Calculated properties

AlRuTi4N2 [P-6m2, hexagonal]; r²SCAN (remark: doubtful); ab-plane electron-phonon resistivity at 300 K 55.83 micro-ohm cm; ρ_c (phonon-limited, 300 K) 120.7 micro-ohm cm; λ_ep 0.667; mean free path of electrons at 300 K 2.760 nm
GaIn2Te3 [P-3m1, trigonal], (0001) in-plane biaxial strain of +2%; GGA-PBEsol; ab-plane electron-phonon resistivity at 300 K 25.58 micro-ohm cm; ρ_c (phonon-limited, 300 K) 27.38 micro-ohm cm; λ_ep 0.659; mean free path of electrons at 300 K 5.715 nm
V2LaSi2C [P4/mmm, tetragonal]; r²SCAN; ab-plane electron-phonon resistivity at 300 K 36.30 micro-ohm cm; ρ_c (phonon-limited, 300 K) 59.38 micro-ohm cm; λ_ep 0.280; mean free path of electrons at 300 K 6.138 nm
CaScRh2 [P4/mmm]; r²SCAN; ab-plane electron-phonon resistivity at 300 K 3.399 micro-ohm cm; ρ_c (phonon-limited, 300 K) 3.753 micro-ohm cm; λ_ep 0.100; mean free path of electrons at 300 K 37.14 nm
GaNb3C2 [P6_3/mmc, hexagonal]; r²SCAN; ab-plane electron-phonon resistivity at 300 K 56.70 micro-ohm cm; ρ_c (phonon-limited, 300 K) 96.52 micro-ohm cm; λ_ep 0.514; mean free path of electrons at 300 K 5.216 nm
W3Zr2TaC3 [P3m1, trigonal]; r²SCAN; ab-plane electron-phonon resistivity at 300 K 41.20 micro-ohm cm; ρ_c (phonon-limited, 300 K) 56.02 micro-ohm cm; λ_ep 0.624; mean free path of electrons at 300 K 4.743 nm
SrMgCu2 [R3m]; r²SCAN; ab-plane electron-phonon resistivity at 300 K 11.12 micro-ohm cm; ρ_c (phonon-limited, 300 K) 26.98 micro-ohm cm; λ_ep 0.347; mean free path of electrons at 300 K 10.99 nm
312 MAX phase Ti3C2Ge, (0001) in-plane biaxial strain of +1.6%; GGA-PBEsol; ab-plane electron-phonon resistivity at 300 K 14.50 micro-ohm cm; ρ_c (phonon-limited, 300 K) 19.67 micro-ohm cm; λ_ep 0.240; mean free path of electrons at 300 K 10.66 nm; vs experimental value: unstrained Ti3C2Ge (312 MAX phase, P63/mmc): resistivity = 28 μΩ cm (300 K); unstrained Ti3C2Ge (P63/mmc): resistivity = 28.6 μΩ cm (ceramic)
ZnNiLaSi [R3m, rhombohedral]; r²SCAN; ab-plane electron-phonon resistivity at 300 K 33.38 micro-ohm cm; ρ_c (phonon-limited, 300 K) 93.89 micro-ohm cm; λ_ep 0.690; mean free path of electrons at 300 K 4.532 nm
RhCaGe3 [I4mm, tetragonal]; r²SCAN; ab-plane electron-phonon resistivity at 300 K 36.17 micro-ohm cm; ρ_c (phonon-limited, 300 K) 25.60 micro-ohm cm; λ_ep 0.546; mean free path of electrons at 300 K 6.342 nm
Al4Ni [R-3m, rhombohedral]; GGA-PBEsol; ab-plane electron-phonon resistivity at 300 K 6.292 micro-ohm cm; ρ_c (phonon-limited, 300 K) 5.826 micro-ohm cm; λ_ep 0.346; mean free path of electrons at 300 K 15.68 nm
Ta2SiC [P6_3/mmc, hexagonal], in the Ta2GaC lattice; r²SCAN; ab-plane electron-phonon resistivity at 300 K 21.79 micro-ohm cm; ρ_c (phonon-limited, 300 K) 39.35 micro-ohm cm; λ_ep 0.900; mean free path of electrons at 300 K 3.925 nm
V4C2SSe [P-6m2, hexagonal]; r²SCAN; ab-plane electron-phonon resistivity at 300 K 47.58 micro-ohm cm; ρ_c (phonon-limited, 300 K) 70.72 micro-ohm cm; λ_ep 0.562; mean free path of electrons at 300 K 2.842 nm
Ir4RhAl5 [P4/m]; r²SCAN; ab-plane electron-phonon resistivity at 300 K 5.187 micro-ohm cm; ρ_c (phonon-limited, 300 K) 6.218 micro-ohm cm; λ_ep 0.124; mean free path of electrons at 300 K 71.72 nm
TiScP [P4/nmm, tetragonal]; r²SCAN; ab-plane electron-phonon resistivity at 300 K 32.70 micro-ohm cm; ρ_c (phonon-limited, 300 K) 96.54 micro-ohm cm; λ_ep 0.421; mean free path of electrons at 300 K 3.422 nm
Zr2N [P-31m, trigonal]; r²SCAN; ab-plane electron-phonon resistivity at 300 K 146.5 micro-ohm cm; ρ_c (phonon-limited, 300 K) 95.37 micro-ohm cm; λ_ep 0.690; mean free path of electrons at 300 K 1.995 nm
infinite-layer CuCaO2; GGA-PBEsol; ab-plane electron-phonon resistivity at 300 K 4.263 micro-ohm cm; ρ_c (phonon-limited, 300 K) 240.2 micro-ohm cm; λ_ep 0.114; mean free path of electrons at 300 K 31.40 nm
AlCu2Ca [R-3m, rhombohedral]; r²SCAN; ab-plane electron-phonon resistivity at 300 K 4.890 micro-ohm cm; ρ_c (phonon-limited, 300 K) 23.22 micro-ohm cm; λ_ep 0.281; mean free path of electrons at 300 K 16.46 nm
IrRuBaGe2 [I-4m2, tetragonal]; r²SCAN; ab-plane electron-phonon resistivity at 300 K 34.66 micro-ohm cm; ρ_c (phonon-limited, 300 K) 15.31 micro-ohm cm; λ_ep 0.257; mean free path of electrons at 300 K 9.399 nm
HfSb2 [I4/mmm]; r²SCAN; ab-plane electron-phonon resistivity at 300 K 16.04 micro-ohm cm; ρ_c (phonon-limited, 300 K) 14.70 micro-ohm cm; λ_ep 0.548; mean free path of electrons at 300 K 8.451 nm
InMg3 [P6_3/mmc, hexagonal], in the Ti3In lattice; r²SCAN; ab-plane electron-phonon resistivity at 300 K 6.334 micro-ohm cm; ρ_c (phonon-limited, 300 K) 6.714 micro-ohm cm; λ_ep 0.299; mean free path of electrons at 300 K 16.89 nm
Ga3Zn3Mo [R-3m, rhombohedral]; r²SCAN (remark: doubtful: the k-mesh, or the interpolation on it, may be too coarse); ab-plane electron-phonon resistivity at 300 K 41.86 micro-ohm cm; ρ_c (phonon-limited, 300 K) 74.91 micro-ohm cm; λ_ep 1.025; mean free path of electrons at 300 K 2.616 nm
Ni2LaP2 [I4/mmm, tetragonal], (001) in-plane biaxial strain of +1%; GGA-PBEsol; ab-plane electron-phonon resistivity at 300 K 30.68 micro-ohm cm; ρ_c (phonon-limited, 300 K) 18.22 micro-ohm cm; λ_ep 0.389; mean free path of electrons at 300 K 7.422 nm; vs experimental value: unstrained Ni2LaP2 (I4/mmm): resistivity = 152 μΩ cm (polycrystal, 300 K, four-probe ac)
W2NbRu2Cu [P4mm]; GGA-PBEsol; ab-plane electron-phonon resistivity at 300 K 26.41 micro-ohm cm; ρ_c (phonon-limited, 300 K) 54.27 micro-ohm cm; λ_ep 1.194; mean free path of electrons at 300 K 2.563 nm